Simulation summary

1. Cd3ZnS2Te2 in R3m, #160, (0001) plane strained biaxially by -1%: DFT-r2SCAN average volume per atom 28.1 Å3/atom
2. BI3 in P63/m, at 4 GPa: DFT (LDA) average volume per atom 28.3 Å3/atom [lab value: BI3 (P63/m) at ambient pressure: volume = 38.48 Å³/atom (diffraction)]
3. Ni5PdIn9 in P31m: r²SCAN+rVV10 density of states N(E) averaged over approximately E_F ± 0.4 eV 0.313 states/eV per atom
4. Ta6WSi in Pm-3, #200: DFT-HSE06 Voigt-Reuss-Hill Poisson ratio ν_VRH 0.306, polycrystalline longitudinal sound velocity 4.705 km s⁻¹, transverse wave speed c_T in a polycrystalline solid 2.486 km s⁻¹, Θ_D (elastic) 320.4 K
5. In7AlSb8 in Pmm2, -3% uniaxial strain along [001]: DFT-r2SCAN (remark: doubtful: the cells may differ in a second way, such as a distortion that only some of them made, so their differences needn't come from the stated change) density of states N(E) averaged over approximately E_F ± 0.4 eV 0.374 states/eV per atom, elastic strain energy 0.347 meV/atom, applied uniaxial stress (σ > 0 for tension) -1.880 GPa
6. WAlO4 in Cmmm, #65, under uniaxial strain of +1.5% in the [010] direction: DFT-HSE06 density of states N(E) averaged over approximately E_F ± 0.2 eV 0.056 states/eV per atom, elastic strain energy 2.553 meV/atom, applied uniaxial stress (σ > 0 for tension) 5.436 GPa
7. Ga2AlN2Sb in P63mc, #186, under 1.5 GPa: rev-vdW-DF2 average volume per atom 16.0 Å3/atom
8. Zr2NbReS8 in Imm2, #44, under uniaxial strain of +1.5% in the [001] direction: rVV10 calculated band gap 0.00 eV
9. KHg4Bi3 in P4/mmm, #123, (001) plane strained biaxially by -1.5%: DFT-r2SCAN elastic strain energy 2.074 meV/atom, ⟨σ_∥⟩ (tension positive) -0.642 GPa
10. RbIBr2 in R-3m, #166, under uniaxial strain of -1.2% in the [0001] direction: DFT-r2SCAN elastic strain energy 0.200 meV/atom, applied uniaxial stress (σ > 0 for tension) -0.104 GPa
11. Ga3PAs2 in C2/m, C2/m order with 50% unlike pairs: DFT-PBEsol average volume per atom 17.9 Å3/atom
12. BaAlCuS3 in Cmcm, #63: vdW-DF2 photon energy at which the absorption coefficient reaches 10 μm⁻¹ 2.316 eV, spectral reflectance at 589 nm 27.07 %, refractive index at 589 nm 3.152, optical constant k at λ = 589 nm 0.222, refractive index at 193 nm 2.455, optical constant k at λ = 193 nm 2.103
13. CdSnS2 in Pmmm: DFT-PBEsol average volume per atom 21.7 Å3/atom
14. ThNI, atomically thin sheet: PBEsol+SOC calculated E_g^dir 2.392 eV
15. Mn4GaSi3 in R3: DFT-r2SCAN net magnetization 1.15 Bohr magnetons per atom
16. Sr3As2 in P-3m1, #164: HISS calculated band gap 1.34 eV